1. tetragonal TaRh (P4/mmm): RPA@PBEsol (remark: doubtful: it includes the strain energy of another functional's geometry) formation energy from the elements -0.5 eV atom⁻¹
2. orthorhombic ordered Hf₀.₅Ti₁.₅Ge (Fmm2): r2SCAN formation energy from the elements -0.6 eV atom⁻¹
3. tetragonal TaGa₂Al₃ (P4̄m2): r2SCAN+SOC formation energy from the elements -0.1 eV atom⁻¹
4. monoclinic PtNiS₄ (P2/m): vdW-DF-cx (remark: doubtful: it relaxed to a cell whose proportions differ from the given one's by over 8%) formation energy from the elements -0.4 eV atom⁻¹
5. Ag2LaSi2 (P4/mmm): WC formation energy from the elements -0.5 eV atom⁻¹
6. tetragonal Sc₃TiZn₄ (P4/mmm): SCAN (remark: doubtful: it includes the strain energy of another functional's geometry) formation energy from the elements -0.4 eV atom⁻¹
7. CdZr2Al (P4/mmm): LDA formation energy from the elements -0.4 eV atom⁻¹
8. Sr2BeAs2 (Cmc21): revTPSS (remark: doubtful: it includes the strain energy of another functional's geometry) formation energy from the elements -0.9 eV atom⁻¹
9. monoclinic Cu₂ZnSiO₄ (C2/m): LDA formation energy from the elements -1.8 eV atom⁻¹
10. hexagonal LaTlSSe (P6̄m2): r2SCAN+rVV10 formation energy from the elements -1.7 eV atom⁻¹
11. cubic Mg₂Ge: PET-MAD-S 1.6 (machine-learned potential) formation energy from the elements -0.4 eV atom⁻¹ [experiment: formation enthalpy = -103 kJ/mol (least negative of the published measurements)]
12. cubic ZnCuSi (F4̄3m): r2SCAN+D3(BJ) formation energy from the elements 0.1 eV atom⁻¹